Simulation summary

A15 V₃Si | BLYP | atomic volume 13.6 A^3/atom [experiment: volume 13.24 Å³/atom (diffraction)]